| Compound | Space group | Case | Theory | Remark | Result | experimental value |
|---|---|---|---|---|---|---|
| CuNiO2 | C2/m | - | r²SCAN+U | - | net moment 0.00 μB/atom | - |
| Hf2Ti3Co2Pd13 | P4/mmm | - | r²SCAN | the magnetic order is undecided | largest atomic moment 1.36 μB; magnetisation 0.05 T; size of the spin polarisation at Fermi level 66 % | - |
| CaNiScO4 | P21/c | - | r²SCAN+U | - | energy of formation -2.68 eV/atom | - |
| Li2TlBi | P63/mmc | - | r²SCAN+rVV10 | - | shear modulus 22 GPa; Young's modulus 54 GPa | - |
| Be4BO4N | Cmc21, No. 36 | - | HSE | - | calculated band gap 8.53 eV | - |
| CrB2 | Cmmm, No. 65 | - | r²SCAN | - | bulk modulus 258 GPa | CrB2 (P6/mmm): bulk modulus 228 GPa |
| SrCdI4 | Cmcm, No. 63 | - | r²SCAN+rVV10 | - | energy of formation -1.27 eV/atom | - |
| Sr2YBiSe5 | C2/m, No. 12 | spin-unpolarized | r²SCAN | - | density 5.09 g/cm³; cohesive energy 4.30 eV/atom | - |